{"compound": "GaAlNAs", "space_group": "Pmm2", "method": "SCAN", "near-Fermi-level density of states (DOS, window half-width ≈ 0.2 eV) [states/eV per atom]": 0.125}
{"compound": "Mo2ReS3Se3", "system": "free-standing 2D crystal", "method": "r²SCAN", "a [Å]": 3.319, "lattice parameter b [Å]": 16.94, "mean NN distance [Å]": 2.429, "thickness d from the bottommost to the topmost atom [Å]": 3.335, "d_min(Se–first shell) [Å]": 2.518, "longest Se bond length in the first coordination shell [Å]": 2.543}
{"compound": "Bi6TeSe5", "space_group": "P3m1", "method": "PET-OMAD-S+D3(BJ) (machine-learned potential)", "G_H [GPa]": 19.19, "Hill Young's modulus E_H [GPa]": 50.70, "elastic stiffness coefficient c11 [GPa]": 72.41, "elastic stiffness coefficient c12 [GPa]": 28.38, "elastic stiffness coefficient c13 [GPa]": 41.05, "elastic stiffness coefficient c33 [GPa]": 59.67}
{"compound": "rock salt CaS", "space_group": "Fm-3m", "system": "at 0.5 GPa", "method": "r²SCAN+D4", "remark": "without LO-TO splitting", "highest-frequency Γ mode without LO–TO splitting [1/cm]": 237, "experiment": "CaS (Fm-3m) at ambient pressure: highest zone-centre phonon 229 cm⁻¹ (single crystal, infrared reflection)"}